Computed values

Q: What does r2SCAN meta-GGA give for Ba₂Sr₃In₅Sn intermetallic [P6̄m2, no. 187]?
A: The mean Ba Bader volume is 33.5 Å3, the mean Sr Bader volume is 23.0 Å3, the mean In Bader volume is 34.4 Å3 and the mean Sn Bader volume is 67.8 Å3.

Q: What does r2SCAN meta-GGA give for KC4O2F2 [P2/c]?
A: The main component Vzz of the EFG tensor at K is 1.50 ×10²¹ V/m², the quadrupole asymmetry parameter for potassium is 0.12, the abs(CQ) for K is 2.18 MHz and the frequency of the uppermost K NQR line is 1.09 MHz.

Task: estimate the r2SCAN meta-GGA result for Gd₂Ru₃Ge₅ (gadolinium ruthenium germanide) [Ibam, no. 72].
Answer: bulk elastic modulus 147 GPa

Task: estimate the r2SCAN meta-GGA result for Mg₅Ga₅Al₂ intermetallic [C2/m, no. 12].
Answer: imaginary part of the interband dielectric function at 0.5 eV 150, imaginary part of the interband dielectric function at 0.75 eV 91, imaginary part of the interband dielectric function at 1 eV 57, imaginary part of the interband dielectric function at 1.25 eV 46, imaginary part of the interband dielectric function at 1.5 eV 40 and imaginary part of the interband dielectric function at 2 eV 31

Task: estimate the r2SCAN+U result for Sr₂Cr₃O₈ (strontium chromium oxide) [P1̄, no. 2].
Answer: elastic constant C11 242 GPa, elastic constant C12 110 GPa, elastic constant C13 82.4 GPa, elastic constant C22 219 GPa, elastic constant C23 75.9 GPa and elastic constant C33 204 GPa

Task: estimate the r2SCAN shifted to the HSE06 gap result for cesium superoxide (CsO₂) [C2/m, no. 12].
Answer: computed absorption onset relative to the band gap 0.42 eV, threshold energy for direct absorption of 10 per micrometer 2.50 eV, direct absorption coefficient at 589 nm 0.00 per μm and ideal solar cell efficiency for a 0.5 μm thick absorber with direct absorption only 7.0 %

Q: What does r2SCAN+rVV10 give for C₁₀H₃₂CuN₂O₁₄P₄ [P1̄, no. 2]?
A: The volume per atom is 8.4 Å³/atom.

Q: What does r2SCAN meta-GGA give for ScPt₃Ga₂ intermetallic [P6₃/mmc, no. 194]?
A: The G is 65.4 GPa, the Young's modulus E is 174 GPa, the transverse contraction ratio is 0.33, the ρ is 13.3 g cm⁻³, the incompressibility K is 169 GPa and the universal anisotropy index A^U is 0.10.

Task: estimate the r2SCAN+rVV10 result for RbKSnSeS₂ [P1̄, no. 2].
Answer: main component Vzz of the EFG tensor at Rb 2.74 ×10²¹ V/m², quadrupole asymmetry parameter for rubidium 0.92, abs(CQ) for Rb 8.84 MHz, frequency of the uppermost Rb NQR line 5.00 MHz, main component Vzz of the EFG tensor at K 0.72 ×10²¹ V/m² and quadrupole asymmetry parameter for potassium 0.11

Task: estimate the r2SCAN meta-GGA result for LiAgPd₂F₆ (lithium silver palladium fluoride) [R3, no. 146].
Answer: energy above the hull (EAH) 41 meV/atom, cohesive energy Ec 3.47 eV per atom and ρ 5.55 g cm⁻³

Task: estimate the r2SCAN shifted to the HSE06 gap result for Na₃DyTm₂S₆ (sodium dysprosium thulium sulfide) [C2/m, no. 12] (remark: 4f levels left out).
Answer: threshold energy for direct absorption of 1 per micrometer 4.12 eV, computed absorption onset relative to the band gap 0.87 eV, threshold energy for direct absorption of 10 per micrometer 4.19 eV, direct absorption coefficient at 589 nm 0.00 per μm and ideal solar cell efficiency for a 0.5 μm thick absorber with direct absorption only 0.0 %

Q: What does r2SCAN+rVV10 give for LiUI4Cl2 [C2]?
A: The conduction-band effective mass is 20.00 m₀.

Task: estimate the HSE06 hybrid DFT result for Na₃Pa₂ZrSe₆ (sodium protactinium zirconium selenide) [C2/m, no. 12].
Answer: computed band gap 0.00 eV

Q: What does r2SCAN+rVV10 give for Tl₃TmY₂S₆ (thallium thulium yttrium sulfide) [C2/m, no. 12]?
A: The conduction-band effective mass is 0.92 m₀.

Q: What does r2SCAN meta-GGA give for Sr₂Rh₅InB₂ (strontium rhodium indium boride) [P4/mbm, no. 127]?
A: The formation energy is -0.48 eV per atom.

Task: estimate the r2SCAN meta-GGA result for Sm₂Mn₃Sb₄S₁₂ [P1̄, no. 2].
Answer: volume per atom 22.1 Å³/atom
Measurements on Sm2Mn3Sb4S12 (C2/m) find a volume of 22.05 Å³/atom (293 K, diffraction).